Computed values

Experiment gives Mg2GeO4 (spinel, Fd-3m) an optical gap of 5.1 eV (film, spectroscopic ellipsometry). When Mg2GeO4 (I-42d) is calculated with r2SCANh, the theoretical energy gap is 4.88 eV.
We ran PBEsol+D3 on Mg6Zn3HgS2Te8 (Cm) ((100) plane strained biaxially by -1%) and found that its theoretical energy gap is 0.68 eV.
We ran hybrid DFT (HSE06) on La3Rh2ZnGa2 (Cm) and found that its theoretical energy gap is 0.00 eV.
In experiments on unstrained AgIn2 (C16, I4/mcm), the band gap is 0 eV (a metal, no gap). We ran r2SCAN+SOC on phi-AgIn2 (I4/mcm) (+1.5% uniaxial strain along [001]) and found that its theoretical energy gap is 0.00 eV.
We ran TASK on MgZn4Se2Te3 (R3m) and found that its theoretical energy gap is 2.00 eV.
We ran MGGAC on Ag3TaSSe3 (R3m) (-1% biaxial strain in the (11-20) plane) and found that its theoretical energy gap is 2.08 eV.
When RbZn4P3 (R-3m) is calculated with hybrid DFT (HSE06), the theoretical energy gap is 1.18 eV.
As measured, Ba3SiO (orthorhombic inverse perovskite, Pnma) has a band gap of 0.62 eV (ceramic, 300 K, diffuse reflectance). We ran hybrid DFT (HSE06) on Ba3SiO (Pm-3m) and found that its theoretical energy gap is 0.00 eV.
We ran HSE06+D3(BJ) on C5H6O2 (P21/c) (remark: doubtful: the cell isn't fully relaxed) and found that its theoretical energy gap is 4.14 eV.
When unstrained CoGe (P213) is measured, the band gap is 0 eV (metallic, no gap). When B20 CoGe (P2_13) ((111) plane strained biaxially by +1.5%) is calculated with hybrid DFT (HSE06), the theoretical energy gap is 0.00 eV.
When La2ScTe (Cmme) (at the lattice parameters of La2BiTe) is calculated with DFT-PBEsol, the theoretical energy gap is 0.00 eV.
Measurements on unstrained NaScTe2 (R-3m) find a band gap of 1.2 eV (powder, optical absorption). We ran LDA+U+SOC on NaScTe2 (R-3m) (on the lattice of NaLuTe2) and found that its theoretical energy gap is 0.43 eV.
Measurements on unstrained TiCo (Pm-3m) find a band gap of 0 eV (a metal, no gap). When TiCo (Pm-3m) (under uniaxial strain of -3.6% in the [111] direction) is calculated with GW (G₀W₀@PBEsol), the theoretical energy gap is 0.00 eV.
When NaCrTe2 (R-3m) is calculated with PBEsol+DMFT, the theoretical energy gap is 0.33 eV.
When Al4B2N2As3P (P1) is calculated with DFT (LDA) (remark: doubtful: the gap is so narrow that the bands may be crossed or inverted), the theoretical energy gap is 0.14 eV.
When Zn2Si2P3Sb (C2) (at the lattice parameters of Zn2Si2P3As) is calculated with hybrid DFT (HSE06), the theoretical energy gap is 1.39 eV.
When γ-MnS (UUDD spin arrangement) is calculated with HSE12s, the theoretical energy gap is 3.09 eV.
We ran HSE12 on anti-Ruddlesden–Popper Ca4Bi2O (under uniaxial strain of +0.5% in the [100] direction) and found that its theoretical energy gap is 1.71 eV.
We ran GW (G₀W₀@r2SCAN) on Sr3GeO (Pnma) (-2.4% uniaxial strain along [010]) (remark: doubtful: the k-mesh, or the interpolation on it, may be too coarse) and found that its theoretical energy gap is 0.87 eV.
Experimentally, AgSbS2 (C2/c) has a band gap of 1.7 eV (miargyrite). We ran HSE06@PBE on monoclinic AgSbS2 (C2/c) and found that its theoretical energy gap is 2.16 eV.
When Pb2CdSn2S5 (R-3m) (+1% biaxial (0001) strain at constant perpendicular cell length) is calculated with WC, the theoretical energy gap is 0.29 eV.
We ran hybrid DFT (HSE06) on Gd2Pd6In (P-3m1) and found that its theoretical energy gap is 0.00 eV.
When CH4N2Se (P21/c) is calculated with SCAN0, the theoretical energy gap is 5.75 eV.
When NaAlSTe (I2_12_12_1) is calculated with hybrid DFT (HSE06), the theoretical energy gap is 3.57 eV.
When ScTi5N6 (C2/m) is calculated with DFT-PBEsol, the theoretical energy gap is 0.00 eV.
We ran DFT-PBEsol on ScTa2Ga4 (I4/mmm) (at the lattice parameters of ScV2Ga4) and found that its theoretical energy gap is 0.00 eV.
When Ga3BAs4 (Cm) is calculated with r2SCANh, the theoretical energy gap is 1.16 eV.
We ran HSE03 on CoFe5 (Amm2) (at the lattice parameters of CoNi5) and found that its theoretical energy gap is 0.00 eV.
When Hf2Fe2Ir2InGa (P-4m2) (at the lattice parameters of Hf2Fe2Ir2AlGa) is calculated with DFT (LDA), the theoretical energy gap is 0.00 eV.
When Ru8GaGe2 (Immm) is calculated with hybrid DFT (HSE06), the theoretical energy gap is 0.00 eV.
We ran r2SCAN+D3(BJ) on C30H20OTe (P-1) and found that its theoretical energy gap is 1.50 eV.
When CsSc5S8 (C2/m) is calculated with DFT (r2SCAN), the theoretical energy gap is 1.88 eV.